Simulation summary

revPBE run on Ge8Te5Se3, sheet finished: ionization potential (IP) = 4.21 eV
DFT (PBE) run on (110) ZnO surface in No. 216, 8.2 Å film finished: nearest-neighbor distance averaged over all atoms = 1.941 Å, distance between the top and bottom atomic planes of the slab = 6.527 Å, smallest interatomic separation = 1.871 Å
DFT-LDA run on rhombohedral GeSe finished: K0 = 56 GPa; vs observed: GeSe (Pnma): bulk modulus = 37.9 GPa
WC run on Al3YLa2O9 in No. 164 (remark: doubtful: it includes the strain energy of another functional's geometry) finished: ΔHf = -3.43 eV atom⁻¹
PET-MAD-S 1.6 (machine-learned potential) run on GaInAsSb in No. 160, Sb_i[0] defect, 28-atom cell, from the pure elements finished: formation enthalpy = 2.29 eV
MEAM (force field) run on (001) Fe6Mn surface in No. 12, 16.9 Å film finished: surface energy σ = 2.30 J/m2
DFT-LDA run on MgMn4O6 in P-1, neutral F interstitial, 33-atom cell finished: total spin magnetic moment of the cell = 5 Bohr magnetons, highest spin moment of any atom = 4.522 Bohr magnetons
PET-OMAD-S (machine-learned potential) run on (110) ReMoS2Te2 surface in No. 44, 15.0 Å film finished: surface energy σ = 0.59 J/m2
PBE+D3(BJ) run on cubic In2ZnS4, Zn_In[0] defect, 28-atom cell finished: total spin magnetic moment of the cell = 0.965 Bohr magnetons, highest spin moment of any atom = 0.115 Bohr magnetons
PET-OMat-S (machine-learned potential) run on (10-10) CrTiC2 surface in No. 166, 3.4 Å film finished: surface energy σ = 2.47 J/m2
MACE-MPA-0 (machine-learned potential) run on ilmenite SnCdO3 in No. 148 finished: ΔHf = -1.59 eV atom⁻¹
DFT (PBEsol) run on hexagonal ReB2, P_B defect, 6.25% P finished: electronic density of states near the Fermi level (within about 0.4 eV) = 0.165 states/eV per atom
PBEsol+D3 run on Sb2Te3 in No. 166, Sb_Te[0] defect (3-fold site), 35-atom cell, Te-rich (remark: doubtful: it includes the strain energy of another functional's geometry) finished: formation enthalpy = 0.82 eV
PET-MAD-S 1.6 (machine-learned potential) run on (100) MoWSi4 surface in No. 12, 7.8 Å film finished: surface energy σ = 2.13 J/m2
r2SCAN meta-GGA run on (11-20) PtCo surface in No. 166, 6.6 Å film finished: electronic density of states near the Fermi level (within about 0.2 eV) = 0.914 states/eV per atom, spin polarization near the Fermi level = -56.24 %, highest spin moment of any atom = 2.156 Bohr magnetons
DFT (PBEsol) run on (010) TaSrNO2 surface in No. 26, 5.7 Å film finished: ionization potential (IP) = 3.72 eV
r2SCAN+rVV10 run on Mg2HgZnO4 in Amm2, (010) surface, 12.0 Å film finished: electron affinity (EA) = 4.83 eV
DFT (PBEsol) run on CSi3 in No. 156 (remark: doubtful) finished: electronic density of states near the Fermi level (within about 0.4 eV) = 0.154 states/eV per atom
DFT (PBE) run on IrSi, (100) film, about 8 Å thick, with Cu for the outermost Si finished: electronic density of states near the Fermi level (within about 0.2 eV) = 0.644 states/eV per atom
EAM (force field) run on D023 ZrAl3 in I4/mmm, (100) surface, 6.0 Å film finished: surface energy σ = 1.03 J/m2
DFT (PBEsol) run on cubic Ag2O in Pn-3m finished: atomic volume = 17.5 Å³/atom; vs observed: volume = 17.50 Å³/atom (diffraction)
DFT (PBE) run on CoSO4 in No. 63 finished: length of lattice vector a = 5.244 Å, cell parameter along the b axis = 7.991 Å, cell length c = 6.665 Å; vs observed: a = 5.198 Å (298 K, powder X-ray diffraction, on the paper's own axes)
DFT (PBEsol) run on (11-20) ZnCdS2 surface in No. 156, 3.9 Å film finished: electron affinity (EA) = 3.59 eV
DFT (PBE) run on Y, (0001) film, about 11 Å thick finished: electronic density of states near the Fermi level (within about 0.2 eV) = 2.459 states/eV per atom
MACE-MPA-0 (machine-learned potential) run on Zn5MgO6 in No. 8, Ag_Zn defect (site 5 of 5), 1 in 15 finished: ΔE_sub = 3.12 eV
DFT-LDA run on (110) CdLi3 surface in No. 225, 13.9 Å film finished: surface energy σ = 0.85 J/m2
DFT-LDA run on InGaZnO4 in R3m, Al substituting for Zn, 1 in 4 finished: calculated largest energy gap near the Fermi level = 1.358 eV, calculated E_LUMO − E_HOMO = 0.000 eV; vs observed: undoped InGaZnO4 (R-3m): band gap = 3.5 eV (single crystal)
r2SCAN meta-GGA run on HfZrS3Te in Cm, sheet, 1 layer finished: electron affinity (EA) = 5.06 eV
r2SCAN+rVV10 run on (100) AlNO4 surface in No. 82, 4.6 Å film (remark: doubtful: it includes the strain energy of another functional's geometry) finished: surface energy σ = -0.50 J/m2
HSE06+D3(BJ) run on Zn2PI in No. 160, sheet, 3 layers finished: calculated Eg = 1.84 eV
HSE06@PBE run on SrH2 in No. 225 finished: calculated Eg = 1.82 eV
DFT (PBE) run on Zn2RuFe3Ge2 in No. 107 finished: electronic density of states near the Fermi level (within about 0.4 eV) = 0.948 states/eV per atom, spin polarization near the Fermi level = -41.96 %, highest spin moment of any atom = 1.837 Bohr magnetons